Simulation summary

When Rb2CaPbBr6 in Fm-3m (in the Cs2CaPbBr6 lattice) is calculated with DFT (PBEsol), the average electron effective mass is 0.42 m₀.
When BaCa3O4 in Cmmm is calculated with mBEEF, the E_form is -3.01 eV per atom.
We ran HSE06 hybrid DFT on Pb2Ga2O5 in Immm (in the Pb2Al2O5 lattice) and found that its calculated E_gap is 2.95 eV.
When Zr6In2N in P4/mmm (+0.5% uniaxial deformation along [110]) is calculated with PET-OMat-S (machine-learned potential), the average volume per atom is 20.3 Å^3/atom.
We ran DFT-LDA on Ta2Cr in I4/mmm (+0.5% uniaxial deformation along [110]) and found that its average DOS within approximately ±0.2 eV of the Fermi level is 1.159 states/eV per atom and its mean Fermi speed is 3.806 10⁵ m/s.
Measurements on unstrained C2H8ClN5O (P-1) find a volume of 9.67 Å³/atom (120 K, diffraction). When C2H8ClN5O in P-1 (-3% uniaxial deformation along [001]) is calculated with HSE06+D3(BJ), the average volume per atom is 9.6 Å^3/atom.
When LiCaCl3 in Cmc2_1 (strained +1.12% in shear between [001] and [010]) is calculated with DD-PBE0, the calculated minimum direct band gap is 8.269 eV.
In the lab, CBrN (Pmmn) shows a formation enthalpy of 33.58 kcal/mol (298 K). We ran HSE06+D3(BJ) on CBrN in I4mm (remark: doubtful: it includes the strain energy of another functional's geometry) and found that its E_form is 0.43 eV per atom.
We ran rVV10 on CClSb in I4mm (remark: without LO-TO splitting) and found that its highest optical phonon frequency at Γ is 1143 cm-1.
When Sr3Ta2HfO9 in P-3m1 is calculated with MACE-MPA-0 (machine-learned potential), the E_form is -3.17 eV per atom.
When RbInS2 in R-3m (in the RbRhS2 lattice) is calculated with PET-OMat-S (machine-learned potential), the bulk modulus is 99 GPa.
When RuNiCoGa in F-43m is calculated with HISS, the average volume per atom is 12.5 Å^3/atom.
We ran DFT (PBEsol) on monoclinic Cu2SiS3 in Cc and found that its E_form is -0.50 eV per atom.
We ran HSE06 hybrid DFT on Rh4NiCu5 in P3m1 and found that its average DOS within approximately ±0.2 eV of the Fermi level is 0.442 states/eV per atom, its spin polarization around the Fermi energy is 1.74 % and its largest local spin magnetic moment μ_spin is 1.172 μ_B.
When FeIr2 in C2/m (FM configuration) is calculated with TM, the largest local spin magnetic moment μ_spin is 2.351 μ_B.
When ScMn2Al5 in I4/mmm (-0.8% biaxial strain parallel to (001)) is calculated with PET-OMat-S (machine-learned potential), the E_strain is 1.189 meV atom⁻¹ and the average in-plane stress (tensile positive) is -1.511 GPa.
When Hf2STe3 in C2/m (+3% biaxial strain parallel to (100)) is calculated with r2SCAN+D3(BJ) (remark: doubtful: the result may have an error that comes from the set-up or the analysis), the largest Hf–ligand distance in the first coordination shell is 2.939 angstrom.
We ran DFT-LDA on RuI3 in P-31m and found that its average DOS within approximately ±0.2 eV of the Fermi level is 1.136 states/eV per atom and its largest local spin magnetic moment μ_spin is 0.000 μ_B.
When Co2AgCuAl6 in P3m1 is calculated with r2SCAN meta-GGA, the average volume per atom is 14.6 Å^3/atom.
When Hg2Cd3Te5 in R3m is calculated with HSE06 hybrid DFT, the average volume per atom is 35.3 Å^3/atom.
We ran rSCAN on Ga2BPAs2 in Imm2 and found that its orientationally averaged effective hole mass (harmonic average) is 0.188 m₀.
When TcCuF6 in R-3 (-1.5% biaxial strain in the (0001) plane) is calculated with DFT (PBEsol), the E_strain is 1.217 meV atom⁻¹ and the average in-plane stress (tensile positive) is -0.662 GPa.
When Ba2RuHgN in P4/mmm is calculated with SevenNet-0 (machine-learned potential), the min. optical phonon freq. at Γ (imag. as negative) is 30.57 cm-1.
We ran r2SCAN meta-GGA on Fe9Mo3Co2 in Amm2 (pressure: 10 GPa) (remark: doubtful) and found that its lattice constant a is 4.079 angstrom, its unit-cell parameter b is 4.077 angstrom, its c-axis lattice parameter is 20.02 angstrom, its ρ_calc is 9.062 g/cm3, its mean nearest-neighbour (NN) spacing is 2.474 angstrom and its distance from molybdenum to the closest atom in its first coordination shell is 2.482 angstrom.
We ran r2SCAN+D3(BJ)+SOC on IrBiS in P2_13 (-3.6% strain along the [001] axis, no transverse cell relaxation) and found that its calculated minimum direct band gap is 1.087 eV.
We ran rVV10 on C7H4I2Se in P2_1/m (in the C7H4Br2Se lattice) (remark: doubtful) and found that its orientationally averaged effective hole mass (harmonic average) is 1.134 m₀.
When SrMgSb in I4/mmm is calculated with DFT (PBEsol), the E_form is -0.76 eV per atom.
When Pt7Ge in Fm-3m is calculated with r2SCAN meta-GGA, the average DOS within approximately ±0.2 eV of the Fermi level is 1.053 states/eV per atom, the Hill-averaged shear modulus GH is 47.74 GPa, the Hill Young's modulus EH is 134.7 GPa, the C11 is 310.3 GPa, the C12 is 222.1 GPa and the C44 is 50.35 GPa.
We ran PET-OMat-S (machine-learned potential) on Heusler TiRu2Ga in Fm-3m and found that its bulk modulus is 206 GPa.
When CaHfSiGeO7 in P1 is calculated with MACE-MPA-0+D3(BJ) (machine-learned potential), the Hill-averaged shear modulus GH is 59.93 GPa, the Hill Young's modulus EH is 156.6 GPa, the Hill-averaged Poisson ratio is 0.306, the isotropic aggregate VP is 6.543 km s⁻¹, the aggregate shear-wave velocity VS is 3.456 km s⁻¹ and the elastic-constant Debye temperature TD is 489.5 K.
We ran DFT-LDA on MnRhAsO in Pmmn (FM configuration) and found that its largest local spin magnetic moment μ_spin is 2.722 μ_B.
We ran r2SCAN meta-GGA on TiMnRuAl in F-43m (spins up-up-down-down) and found that its net spin moment is 0.00 μB per atom.